Simulation summary

NaGaTe₂ (space group P3m1, trigonal) by r²SCAN+rVV10 => calculated E$_{gap}$ 0.00 eV
Sr$_{3}$Ca$_{3}$CuNi$_{4}$O$_{15}$ (space group P1, no. 1) by r2SCAN meta-GGA => elastic shear modulus 52 GPa, Young's modulus 136 GPa
Rh$_{2}$Au$_{2}$Hg$_{2}$Cd$_{3}$ (space group Cmmm, no. 65) by DFT (PBEsol) => mean atomic volume 17.8 Å³/atom
CdBeTe2 (space group P41212), Sb on Te's site by the study of a defect (r²SCAN+rVV10, against HSE06's band edges, with one trapped carrier's self-interaction removed) => mid-gap defect formation energy in the most favourable chemical-potential limit 0.37 eV
Mn$_{2}$Ga$_{2}$C (space group P6$_{3}$/mmc, no. 194) by r2SCAN meta-GGA (remark: the magnetic order is undecided) => net magnetic moment μ 0.91 μ_B/atom
KGd$_{3}$O$_{2}$NBr$_{3}$ (space group Fmmm, no. 69) by HSE06 hybrid DFT => calculated smallest valence-to-conduction band separation at the same k-point 2.79 eV, calculated band gap with SOC 2.78 eV
CaLu$_{2}$ZrS$_{6}$ (space group C2/m, no. 12) by r²SCAN+rVV10 => enthalpy of formation -2.21 eV per atom
MgRhGa2 (space group Fm-3m) by r2SCAN meta-GGA => density ρ 7.42 g/cc, signed distance to the hull of all other phases (positive above) 205 meV/atom, energy of cohesion 3.57 eV per atom, density of states at the Fermi level 0.27 per eV per atom
CsLuO$_{2}$ (space group P6$_{3}$/mmc, no. 194) by the study of doping limits (r²SCAN, against HSE06's band edges) => E$_{F}$ − E$_{V}$ at the p-type doping limit 0.33 eV, n-type Fermi-level limit below E$_{C}$ 1.27 eV
Ag$_{2}$CdGeS$_{4}$ (space group Pna2$_{1}$, no. 33), (310) surface by r²SCAN+rVV10 (remark: perhaps lowered by a distortion) => surface formation energy 0.46 J/m²
K$_{4}$FeSb$_{3}$S$_{8}$ (space group P$\bar{1}$, no. 2) by HSE06 hybrid DFT => calculated E$_{gap}$ 2.15 eV
BaCa4S5 (space group I4/mmm), (110) surface by r2SCAN meta-GGA => surface formation energy 0.36 J/m²
GaVI2Br (space group Cmcm) by HSE06 hybrid DFT => calculated E$_{gap}$ 2.80 eV
KNa$_{7}$Ba$_{4}$Mg$_{4}$(PO$_{4}$)$_{8}$ (space group P1, no. 1) by r2SCAN meta-GGA => enthalpy of formation -2.81 eV per atom
CuMg2AlTe4 (space group I-4), (103) surface by r2SCAN meta-GGA => surface formation energy 0.47 J/m²
Ga(OH)$_{2}$F (space group P$\bar{1}$, no. 2) by r2SCAN meta-GGA => vertical energy gap from the conduction band edge to the next band up 2.63 eV, minimum splitting between the top two valence bands near the VBM 0.00 eV, m$_{h}$* along the lightest direction 1.64 m₀, hole effective mass in the heaviest direction 40.8 m₀, abs(E$_{v}$↑ − E$_{v}$↓) 0.00 eV, vertical energy spacing from the valence band edge to the next band below 0.10 eV
PtHg$_{2}$ (space group P$\bar{6}$2m, no. 189) by DFT-LDA => enthalpy of formation 0.02 eV per atom [lab value: PtHg2 (P4/mmm): formation enthalpy -5.5 kcal/mol, or -0.0795 eV/atom]
HgMnGe$_{2}$Te$_{2}$O$_{12}$ (space group P$\bar{3}$, no. 147) by r²SCAN+U => density ρ 6.60 g/cc, signed distance to the hull of all other phases (positive above) 0 meV/atom
CrSn6Ge6Te13 (space group R3), (31-42) surface, slab: large by RPBE => ΔE_H (RPBE) 0.36 eV, RPBE-calculated adsorption energy E$_{ads}$ for CO -0.59 eV, DFT-RPBE adsorption energy of atomic hydrogen minus that of CO 0.94 eV
Cs$_{2}$NiAs$_{2}$ (space group Cmcm, no. 63) by HSE06 hybrid DFT => calculated smallest valence-to-conduction band separation at the same k-point 1.83 eV, calculated band gap with SOC 1.57 eV
Ir$_{2}$HfIn (space group Fm$\bar{3}$m, no. 225) by DFT (PBEsol) => density ρ 16.77 g/cc, signed distance to the hull of all other phases (positive above) 94 meV/atom, density of states at the Fermi level 1.18 per eV per atom
NiGaGe (space group F-43m) by r2SCAN meta-GGA => mean atomic volume 14.8 Å³/atom
Li$_{4}$ZnGe$_{2}$TeSe$_{6}$ (space group Cc, no. 9) by r²SCAN+rVV10 => enthalpy of formation -0.85 eV per atom
Ba$_{3}$BeV$_{4}$(PO$_{4}$)$_{8}$ (space group P1, no. 1) by r²SCAN+U => density ρ 3.58 g/cc
Sc2Th3N6 (space group R-3c) by HSEsol => mean atomic volume 14.0 Å³/atom
Cs6RhPd23Te12 (space group Cm) by r2SCAN meta-GGA => mean atomic volume 25.3 Å³/atom
V$_{2}$WS$_{4}$ (space group P$\bar{1}$, no. 2) by r2SCAN meta-GGA (remark: the magnetic order is undecided) => maximum magnetic moment on an individual atom 2.14 Bohr magnetons, magnetization 0.14 T, magnitude of the spin polarisation P at the Fermi energy 1 %, energy gain of the FM state over the most stable alternative spin configuration -43 meV per magnetic atom
2H beta-gallium selenide by r²SCAN+D4 => net magnetic moment μ 0.00 μ_B/atom
KBaTeF (space group P4/nmm, no. 129) by r²SCAN+rVV10 => elastic shear modulus 14 GPa, Young's modulus 37 GPa
Na$_{3}$SbO (space group Pnnm, no. 58) by r²SCAN+rVV10 => enthalpy of formation -1.05 eV per atom
chalcostibite copper antimony disulfide by r²SCAN+D4 => mean atomic volume 20.6 Å³/atom [lab value: volume 20.70 Å³/atom (diffraction)]
triclinic CaGe$_{2}$O$_{5}$ by r2SCAN meta-GGA => density ρ 4.94 g/cc, signed distance to the hull of all other phases (positive above) 67 meV/atom, energy of cohesion 5.22 eV per atom [lab value: CaGe2O5 (phase not stated): density 4.86 g/cm³]